MACE-MPA-0 (machine-learned potential) gives Ru2BiTiO6 (No. 146) a mean atomic volume of 12 Å3/atom.
MACE-MPA-0 (machine-learned potential) gives LiAu2N (P4/mmm) a bulk modulus B0 of 63 GPa.
HSE06@PBE gives hexagonal GeSb4Te7 (No. 164) (-1% [0001] uniaxial strain) (remark: doubtful: the step to a band edge, which was taken from another method's bands, may not hold here) a theoretical Eg of 0.2 eV. Experiment gives GeSb4Te7 (amorphous) an optical gap of 0.5 eV (film, optical transmission).
GW (G₀W₀@PBE) predicts that SnSi3C4 (P3m1) (+3% biaxial strain in the (0001) plane) has a theoretical Eg of 1.9 eV.
WC predicts that InAuO2 (No. 166) has an average DOS within approximately ±0.2 eV of the Fermi level of 0.178 states/eV per atom and an average electron speed at the Fermi level of 1.871 10⁵ m/s.
SevenNet-0 (machine-learned potential) gives Al2Co (No. 164) a frequency of the lowest Γ-point optical mode (negative values denote imaginary frequencies) of 186.7 cm⁻¹.
GFN1-xTB (tight binding) gives ordered Si0.5Ge0.5 (No. 62) (+3% [010] uniaxial strain) a mean atomic volume of 23 Å3/atom.
MACE-MPA-0 (machine-learned potential) gives HfZnCu2Se4 (No. 82) a bulk modulus B0 of 57 GPa.
rev-vdW-DF2 predicts that hexagonal BN has a bulk modulus B0 of 136 GPa. Experiment gives it a bulk modulus of 27.4 GPa (hexagonal layered, AA' stacking, 300 K, high-pressure powder XRD in diamond anvil cell).
r²SCAN gives Ru4MoNb3 (No. 47) (at 20 gigapascals) a mean atomic volume of 15 Å3/atom.
GGA-PBEsol predicts that In2AuSb2 (No. 164) (at 1 gigapascals) (remark: doubtful: the cells may differ in a second way, such as a distortion that only some of them made, so their differences needn't come from the stated change) has an average DOS within approximately ±0.2 eV of the Fermi level of 0.529 states/eV per atom.
GGA-PBEsol predicts that Pb2ZrTiO6 (P4mm) (+1.5% uniaxial strain along [100], other dimensions held) (remark: doubtful) has an electron effective mass m* of 0.85 m_0.
CHGNet 0.3.0 (machine-learned potential) predicts that Te2MoO9 (P4/mmm) (remark: without LO-TO splitting) has a maximum zone-center phonon frequency (no LO-TO splitting) of 807 cm⁻¹.
SevenNet-l3i5 (machine-learned potential) gives Ru3Sb (No. 221) (remark: without LO-TO splitting) a maximum zone-center phonon frequency (no LO-TO splitting) of 190 cm⁻¹.
MACE-MPA-0 (machine-learned potential) gives ordered Mg0.25Zn0.75Se (No. 25) (remark: without LO-TO splitting) a maximum zone-center phonon frequency (no LO-TO splitting) of 279 cm⁻¹.
GGA-PBE gives Hf2AlKO6 (No. 38) a heat of formation of -2.9 eV/atom.
GGA-PBE gives a 2D sheet of WSSe (lattice fixed to that of TiSSe) (remark: doubtful) an E_vac − E_CBM of 4.8 eV.
GGA-PBE gives Al6Cu3Mn2Re (No. 12) a mean atomic volume of 14 Å3/atom.
PBE+D3 gives cuprite Cu2O a mean atomic volume of 13 Å3/atom. Experiment gives it a volume of 12.96 Å³/atom (diffraction).
LAK gives WVO4 (I-4m2) (started as I-4m2) an average DOS within approximately ±0.2 eV of the Fermi level of 0.385 states/eV per atom, a spin polarisation near the Fermi level of 84.97 % and a highest spin moment of any atom of 2.130 μ_B.
WC gives a sheet of VS2 an average DOS within approximately ±0.2 eV of the Fermi level of 0.521 states/eV per atom, a spin polarisation near the Fermi level of -11.35 % and a highest spin moment of any atom of 0.701 μ_B.
LDA predicts that MnNi (No. 166) (remark: doubtful) has an average DOS within approximately ±0.2 eV of the Fermi level of 1.613 states/eV per atom and an average electron speed at the Fermi level of 2.860 10⁵ m/s.
rev-vdW-DF2 predicts that a 2D sheet of ordered GeS0.5Se0.5 (+2% equibiaxial in-plane strain) has an E_vac − E_CBM of 3.6 eV.
PBE+U predicts that RhFeO3 (Pnma) has a lattice parameter a of 5.226 angstrom, a unit-cell parameter b of 7.718 angstrom and a lattice constant c of 5.100 angstrom.